Computed values

DFT (r2SCAN) predicts that TaRh2 in P21/m has a mean density of states in a window of roughly ±0.4 eV centred on E_F of 0.622 states/eV per atom.
DFT (r2SCAN) predicts that MnFeIr6Al4 in C2/m has a mean density of states in a window of roughly ±0.4 eV centred on E_F of 0.188 states/eV per atom, a spin polarisation in the vicinity of the Fermi level of 43.71 %, a highest Gamma-point phonon wavenumber of the calculated cell of 403.3 cm⁻¹, a largest atomic spin magnetic moment of 3.895 μ_B and an enthalpy of mixing ΔH_mix from the P-3m1 end members MnIr3Al2 and FeIr3Al2 of -11.63 meV atom⁻¹.
HISS gives tetragonal In3NiCo2 in P4/mmm, tetragonal a mean density of states in a window of roughly ±0.4 eV centred on E_F of 0.217 states/eV per atom, a spin polarisation in the vicinity of the Fermi level of -12.78 % and a largest atomic spin magnetic moment of 1.947 μ_B.
DFT (r2SCAN) predicts that cubic Sn3C5 in P-43m, cubic has a mean density of states in a window of roughly ±0.4 eV centred on E_F of 0.210 states/eV per atom, a shear modulus (VRH average) of 101.0 GPa, a Hill-averaged Young's modulus of 252.2 GPa, a highest Gamma-point phonon wavenumber of the calculated cell of 671.7 cm⁻¹, a mixing energy relative to C and Sn in the Fd-3m structure of 1156 meV atom⁻¹ and a Poisson's ratio from the Hill-averaged bulk and shear moduli of 0.249.
HISS+SOC predicts that monoclinic AlCu2Sr in C2/m, monoclinic (remark: doubtful: the k-mesh, or the interpolation on it, may be too coarse) has a mean density of states in a window of roughly ±0.4 eV centred on E_F of 0.420 states/eV per atom.
DFT-PBEsol gives tetragonal Ga2IrRu in P4/mmm, tetragonal a mean density of states in a window of roughly ±0.4 eV centred on E_F of 0.476 states/eV per atom, a shear modulus (VRH average) of 106.0 GPa, a Hill-averaged Young's modulus of 277.1 GPa, a highest Gamma-point phonon wavenumber of the calculated cell of 263.5 cm⁻¹, an enthalpy of mixing ΔH_mix from the Pm-3m end members IrGa and RuGa of -54.11 meV atom⁻¹ and a Poisson's ratio from the Hill-averaged bulk and shear moduli of 0.307.
optB86b-vdW predicts that orthorhombic VS in Pnma, orthorhombic has a mean density of states in a window of roughly ±0.4 eV centred on E_F of 0.887 states/eV per atom.
vdW-DF2 predicts that tetragonal Hf2SiAsTe2 in P-4m2, tetragonal has a mean density of states in a window of roughly ±0.4 eV centred on E_F of 0.259 states/eV per atom.
rSCAN gives hexagonal NbB2 in P6_3/mmc, hexagonal a mean density of states in a window of roughly ±0.4 eV centred on E_F of 0.120 states/eV per atom.
vdW-DF-cx gives monoclinic NiCoTe4 in P2_1/c, monoclinic a mean density of states in a window of roughly ±0.4 eV centred on E_F of 0.666 states/eV per atom.
HISS predicts that Mg4CoPt3Sb4 in P-43m has a mean density of states in a window of roughly ±0.4 eV centred on E_F of 0.337 states/eV per atom, a highest Gamma-point phonon wavenumber of the calculated cell of 279.4 cm⁻¹ and an enthalpy of mixing ΔH_mix from the F-43m end members MgCoSb and MgPtSb of -14.56 meV atom⁻¹.
hybrid DFT (HSE06) gives trigonal Ni9PtMn2 in P-3m1, trigonal a mean density of states in a window of roughly ±0.4 eV centred on E_F of 0.319 states/eV per atom, a spin polarisation in the vicinity of the Fermi level of -42.61 %, a largest atomic spin magnetic moment of 4.092 μ_B and an enthalpy of mixing ΔH_mix from the Pm-3m end members MnNi3 and PtNi3 of 19.87 meV atom⁻¹.
hybrid DFT (HSE06) gives hexagonal In4LaBa in P6/mmm, hexagonal (remark: doubtful: it relaxed to a cell whose proportions differ from the given one's by over 8%) a mean density of states in a window of roughly ±0.4 eV centred on E_F of 0.565 states/eV per atom, an elastic stiffness constant C11 of 90.40 GPa, an elastic stiffness constant C12 of 8.26 GPa, an elastic stiffness constant C13 of 39.99 GPa, an elastic stiffness constant C33 of 19.16 GPa and an elastic stiffness constant C44 of 26.00 GPa.
mBEEF gives orthorhombic Al3Ru6TaZr2 in Cmmm, orthorhombic (cell parameters taken from Zr2TaRu6In3) a mean density of states in a window of roughly ±0.4 eV centred on E_F of 0.435 states/eV per atom.
hybrid DFT (HSE06) gives tetragonal Sn3Mn4Mg4Ge in I4mm, tetragonal a mean density of states in a window of roughly ±0.4 eV centred on E_F of 0.269 states/eV per atom, a spin polarisation in the vicinity of the Fermi level of -16.55 % and a largest atomic spin magnetic moment of 4.351 μ_B.
DFT (r2SCAN) predicts that Nb2Ni4Al3Ge3 in I4/mmm (at 20 GPa) has a mean density of states in a window of roughly ±0.4 eV centred on E_F of 0.294 states/eV per atom.
hybrid DFT (HSE06) gives cubic In5Mg3Ni4 in P-43m, cubic a mean density of states in a window of roughly ±0.4 eV centred on E_F of 0.418 states/eV per atom.
AM05 gives Ta2Nb3VAsP5 in Cm a mean density of states in a window of roughly ±0.4 eV centred on E_F of 0.298 states/eV per atom.
DFT-PBEsol predicts that BaMgAu2Sn in F222 has a mean density of states in a window of roughly ±0.4 eV centred on E_F of 0.500 states/eV per atom.
hybrid DFT (HSE06) gives orthorhombic InFe in Cmmm, orthorhombic a mean density of states in a window of roughly ±0.4 eV centred on E_F of 0.342 states/eV per atom, a spin polarisation in the vicinity of the Fermi level of -31.13 % and a largest atomic spin magnetic moment of 2.929 μ_B.
DFT-PBEsol predicts that orthorhombic Zn2Pd4TiTa in Cmmm, orthorhombic (remark: doubtful: it relaxed to a cell whose proportions differ from the given one's by over 8%) has a mean density of states in a window of roughly ±0.4 eV centred on E_F of 0.713 states/eV per atom, a spin polarisation in the vicinity of the Fermi level of 10.37 %, a shear modulus (VRH average) of 50.64 GPa, a Hill-averaged Young's modulus of 139.6 GPa, a highest Gamma-point phonon wavenumber of the calculated cell of 246.3 cm⁻¹ and a largest atomic spin magnetic moment of 0.312 μ_B.
MS-B86bl gives tetragonal Co2B in I4/mcm, tetragonal a mean density of states in a window of roughly ±0.4 eV centred on E_F of 0.662 states/eV per atom, a spin polarisation in the vicinity of the Fermi level of -47.03 % and a largest atomic spin magnetic moment of 1.316 μ_B. Experimentally, Co2B (I4/mcm) has an ordered moment of 0.81 μB (single crystal, for Co, magnetometry).
AM05 predicts that orthorhombic In3SbS2 in Fmmm, orthorhombic has a mean density of states in a window of roughly ±0.4 eV centred on E_F of 0.318 states/eV per atom.
DFT (r2SCAN) predicts that orthorhombic TiSc in Pmma, orthorhombic has a mean density of states in a window of roughly ±0.4 eV centred on E_F of 1.357 states/eV per atom, a shear modulus (VRH average) of 35.52 GPa, a Hill-averaged Young's modulus of 92.36 GPa, a highest Gamma-point phonon wavenumber of the calculated cell of 261.8 cm⁻¹, a mixing energy relative to Ti and Sc in the P63/mmc structure of 83.83 meV atom⁻¹ and a Poisson's ratio from the Hill-averaged bulk and shear moduli of 0.300.